First-principles data

According to PBEsol, Ni$_2$AuPb (Fm$\bar{3}$m, no. 225) has a formation energy of 0.10 eV/atom.
At the PBE level, Cd$_3$SeTe$_2$ (P3m1, no. 156) (P3m1 order with 33% unlike pairs) shows a formation energy of -0.49 eV/atom.
At the PBE level, YCo$_3$Ga$_2$ (P6/mmm, no. 191) shows a formation energy of -0.37 eV/atom.
At the LDA level, CdIn$_2$GeO$_4$ (P$\bar{3}$m1, no. 164) (remark: doubtful: it includes the strain energy of another functional's geometry) shows a formation energy of -1.10 eV/atom.
According to PET-OMAD-S (machine-learned potential), InGa$_2$Sb$_3$ (P3m1, no. 156) has a formation energy of -0.09 eV/atom.
According to PBEsol, GeSi$_3$O$_8$ (P321, no. 150) (P321 order with 50% unlike pairs) has a formation energy of -2.57 eV/atom.
At the PBE level, MnFeCoNi (Pmm2, no. 25) (remark: not the ground state; doubtful: it includes the strain energy of another functional's geometry) shows a formation energy of 0.06 eV/atom.
According to r2SCAN, NaVOH3 (P-1) (remark: not the ground state; doubtful: it includes the strain energy of another functional's geometry) has a formation energy of -0.68 eV/atom.
As measured, V2AlC (P63/mmc) has a formation enthalpy of -188.3 kJ/mol (298 K, from measured equilibrium temperature). At the PET-OMat-S (machine-learned potential) level, V$_2$AlC MAX phase (P6$_3$/mmc, no. 194) shows a formation energy of -0.55 eV/atom.
At the PBEsol level, MgZnSe$_2$ (Cm, no. 8) shows a formation energy of -0.93 eV/atom.
According to r2SCAN, HfW2TiO8 (Cmm2) (remark: doubtful: it includes the strain energy of another functional's geometry) has a formation energy of -2.71 eV/atom.
At the LDA level, Ti4WCN4 (P3m1) (remark: doubtful) shows a formation energy of -1.35 eV/atom.
At the PBE+U level, LiCoMn2O6 (C2/m) shows a formation energy of -1.80 eV/atom.
According to PBEsol, Zn4Se3Te (P3m1) has a formation energy of -0.57 eV/atom.
As measured, SiC (phase not stated) has a formation enthalpy of -65.3 kJ/mol (298 K). At the PBEsol level, B1 SiC (remark: doubtful: it includes the strain energy of another functional's geometry) shows a formation energy of 0.39 eV/atom.
At the PBE level, V$_2$IrC$_2$ (Cmcm, no. 63) shows a formation energy of 0.05 eV/atom.
According to PBEsol, In$_6$CrO$_{12}$ (R$\bar{3}$, no. 148) has a formation energy of -1.55 eV/atom.
At the PBE level, Li8GeO6 (P63cm) (remark: doubtful: it includes the strain energy of another functional's geometry) shows a formation energy of -1.88 eV/atom.
At the r2SCAN level, Ti4Si3Ge (P2/m) shows a formation energy of -0.51 eV/atom.
According to PBE, Hf$_2$Au (I4/mmm, no. 139) (remark: doubtful: it includes the strain energy of another functional's geometry) has a formation energy of -0.43 eV/atom.
According to MACE-MPA-0 (machine-learned potential), ZrTa$_3$Si$_4$ (Cmc2$_1$, no. 36) has a formation energy of -0.55 eV/atom.
When InN (P63mc) is measured, the formation enthalpy is -4.8 kcal/mol (298 K). At the BLYP level, B1 InN shows a formation energy of 0.46 eV/atom.
In the lab, YAlO3 (perovskite, Pnma) shows a formation enthalpy of -1813.4 kJ/mol (298 K). According to PBE, YAlO$_3$ (R32, no. 155) (remark: doubtful: it includes the strain energy of another functional's geometry) has a formation energy of -3.08 eV/atom.
At the MACE-MPA-0 (machine-learned potential) level, CdZn5S3Se3 (P3m1) shows a formation energy of -0.73 eV/atom.
According to PBE, CaDyCo3As4 (I4/mmm) has a formation energy of -0.66 eV/atom.
At the PBEsol level, CrNiSb (P$\bar{6}$2m, no. 189) shows a formation energy of 0.07 eV/atom.
According to PBE, Ir3AuAlB7 (Pm) (remark: doubtful: it includes the strain energy of another functional's geometry) has a formation energy of 0.08 eV/atom.
According to MACE-MPA-0 (machine-learned potential), Hg4SSeTe2 (R3m) has a formation energy of -0.16 eV/atom.
According to r2SCAN, WVO$_4$ (P2/m, no. 10) (remark: doubtful: it includes the strain energy of another functional's geometry) has a formation energy of -2.40 eV/atom.
According to PBE, RuAl$_2$ (Pmmn, no. 59) has a formation energy of -0.34 eV/atom.
At the RPBE level, Ir$_2$RhCoAl$_4$ (P4/mmm, no. 123) (remark: doubtful: it includes the strain energy of another functional's geometry) shows a formation energy of -0.89 eV/atom.
At the PBE+U level, BaCr$_2$Nb$_2$O$_9$ (Cmc2$_1$, no. 36) shows a formation energy of -2.76 eV/atom.